Calculated properties

## Zn₂SbBr in P4̄m2, #115
PET-OMAD-S (machine-learned potential) results
G_VRH: 17.59 GPa
modulus of elasticity (Hill average): 44.84 GPa
C11: 78.98 GPa
C12: 15.79 GPa
C13: 25.52 GPa
C33: 31.89 GPa

## Eu₄MgSe₂Te₃ in R3m, #160
r2SCAN results
density of states within about 0.2 eV of the Fermi energy: 1.082 states/eV per atom
spin polarization ratio near the Fermi energy: 99.88 %
largest atomic spin magnetic moment: 6.927 Bohr magnetons

## ScZn₃GaSe₆ in R3m, #160
LDA results
volume: 22.4 Å3/atom

## BaMgS₂O₈ in R3̄, #148, +2.4% biaxial strain in the (10-10) plane
PBEsol results
calculated bandgap energy: 5.92 eV

## bcc tantalum, +1% uniaxial strain along [001]
PBEsol results
calculated bandgap energy: 0.00 eV
experimental value: unstrained Ta (Im-3m): band gap = 0 eV (a metal, no gap)

## Mg₃RhCu₂ in P4/mmm, #123
HSE06 results
remark: doubtful: it includes the strain energy of another functional's geometry
enthalpy of formation: -0.31 eV atom⁻¹

## Tl₂Ga₃P₃S₃ in Pm, #6
TASK results
electron band mass: 0.21 mₑ

## Nb₂AlC in R3̄m, #166, +3% biaxial strain in the (0001) plane
PBEsol results
minimum optical phonon frequency ω_min at the Γ point (imaginary modes negative): 172.1 cm^-1

## Hf2ZrTiO8 in Cmmm
HSE06 results
enthalpy of formation: -3.56 eV atom⁻¹

## Ba₄LiZn₃Ge₄ in I4̄2m, #121
PET-OMat-S (machine-learned potential) results
bulk modulus: 30 GPa

## Cs₂AuAs in Cmcm, #63
PBEsol results
calculated min. direct gap: 0.865 eV

## monoclinic scandium oxide, -1.5% uniaxial strain along [001]
PBEsol results
remark: without LO-TO splitting
maximum zone-center phonon frequency (no LO-TO splitting): 684 cm^-1
experimental value: unstrained Sc2O3 (Ia-3): highest zone-centre phonon = 669 cm⁻¹ (powder, Raman)

## Mg₂Zn₂SeTe₃ in P4̄m2, #115
PBEsol results
C13: 37.94 GPa
C33: 62.97 GPa
C44: 18.83 GPa
Poisson's ratio νH in the Hill approximation: 0.341
polycrystalline longitudinal sound velocity: 3.807 km/s
polycrystalline shear wave velocity: 1.869 km/s

## In₂SeS in Cm, #8, -1% uniaxial strain along [010]
LDA results
calculated min. direct gap: 1.346 eV

## Zn₄AsPN₆ in Cm, #8
PBEsol results
static dielectric constant κ: 11.1

## RbCdP in P63/mmc
r2SCAN results
enthalpy of formation: -0.46 eV atom⁻¹

## Ti₄NiCu in P4/mmm, #123
OFR2 results
remark: doubtful: it includes the strain energy of another functional's geometry
enthalpy of formation: -0.21 eV atom⁻¹

## Cu in Fm-3m, +1.8% shear strain between [001] and [110]
GFN1-xTB (tight binding) results
ΔE vs. the undeformed cell: 0.459 meV/atom
shear component of the stress tensor: 0.559 GPa

## Ba₃SrCa₄Sb₄ in Amm2, #38
PET-OMat-S (machine-learned potential) results
enthalpy of formation: -0.92 eV atom⁻¹

## antiperovskite La₃AlC
LDA results
volume: 26.9 Å3/atom

## Sr₂AgGa₃ in Pmm2, #25
PBEsol results
enthalpy of formation: -0.43 eV atom⁻¹

## Mg₂Zn₃O₅ in I4̄m2, #119
rigid-ion Morse (force field) results
remark: without LO-TO splitting
maximum zone-center phonon frequency (no LO-TO splitting): 682 cm^-1

## In₂AlBAs₄ in Amm2, #38
PET-OMAD-S (machine-learned potential) results
remark: without LO-TO splitting
maximum zone-center phonon frequency (no LO-TO splitting): 531 cm^-1

## Ta₃OsRu₂Fe₃Zn₃ in Imm2, #44
BLYP results
magnetic moment per atom: 0.18 μ_B/atom